Simulation summary

Calculations on Ca₂CuO₃ (calcium copper oxide) (space group Immm) with AM05+U yield a theoretical band gap of 0.00 eV. Experiment gives it a band gap of 1.7 eV (electron spectroscopy).